Computed values

## In2AlBN4 [I-4], -1% uniaxial strain along [110]
PET-OMat-S (machine-learned potential) results
volume: 11 Å^3/atom

## Ti-V-W compound TiVW [P4/nmm]
DFT-HSE06 results
volume: 15 Å^3/atom

## FeNi2Te4 (iron nickel telluride) [C2/m], pressurized to 5 GPa
PET-OMat-S (machine-learned potential) results
volume: 19 Å^3/atom

## zinc-blende CdTe [F-43m], +3% uniaxial strain along [110]
r2SCAN+D4 results
volume: 35 Å^3/atom
measured: unstrained CdTe (F-43m): volume 34.01 Å³/atom (diffraction)

## ordered HfS0.5Se0.5Te [Imm2]
DFT-PBEsol results
volume: 27 Å^3/atom

## Ti-Ru compound Ti2Ru [I4/mmm]
DFT-PBEsol results
volume: 15 Å^3/atom

## MgY4Se7 (magnesium yttrium selenide) [Cm], +3% [010] uniaxial strain
DFT-PBEsol results
volume: 25 Å^3/atom

## LaN [P63/mmc]
DFT-r2SCAN results
volume: 18 Å^3/atom
measured: LaN (Fm-3m): volume 18.30 Å³/atom (diffraction)

## LaAgF4 (lanthanum silver fluoride) [P4/mmm]
DFT (LDA) results
volume: 15 Å^3/atom

## Ru-Ni compound Ru5Ni [P-6m2], pressurized to 5 GPa
HSEsol results
volume: 12 Å^3/atom

## ZrSnPt3Se10 (zirconium tin platinum selenide) [P3m1], pressurized to 1.5 GPa
DFT (LDA) results
volume: 21 Å^3/atom

## Mn-V-Fe compound MnVFe10 [C2/m]
PET-OMat-S (machine-learned potential) results
volume: 11 Å^3/atom

## CaTe2 (calcium telluride) [I4/mcm]
DFT-r2SCAN results
volume: 32 Å^3/atom

## Eu2PdPtGe6 (europium palladium platinum germanide) [Amm2]
DFT-r2SCAN results
volume: 20 Å^3/atom

## Ti3Co [Immm]
DFT-HSE06 results
volume: 15 Å^3/atom

## Be4CdS2Se3 [Imm2], +3% [010] uniaxial strain
PET-OMat-S (machine-learned potential) results
volume: 18 Å^3/atom

## Ba2Au [Fm-3m]
OFR2 results
volume: 40 Å^3/atom

## SrZn2Cl5F [Cm]
DFT-PBEsol results
volume: 27 Å^3/atom

## SiO2 [R32], at 10 GPa
OFR2 results
volume: 13 Å^3/atom
measured: SiO2 (P3121) at ambient pressure: volume 12.62 Å³/atom (diffraction)

## Co-Pt-Al compound CoPt2Al4 [R-3m]
DFT-r2SCAN results
volume: 15 Å^3/atom

## Ca-La-Pd-Zn compound CaLaPdZn2 [Imm2], -1.2% (100) biaxial strain
DFT-r2SCAN results
volume: 22 Å^3/atom

## Li7TaO6 (lithium tantalum oxide) [R3], +2.4% (0001) biaxial strain
r2SCAN+rVV10+SOC results
volume: 9 Å^3/atom

## MgCN2 [R-3m], +3% uniaxial strain along [0001]
DFT-PBEsol results
volume: 11 Å^3/atom

## ScInS2 (scandium indium sulfide) [R3m]
DFT-r2SCAN results
volume: 23 Å^3/atom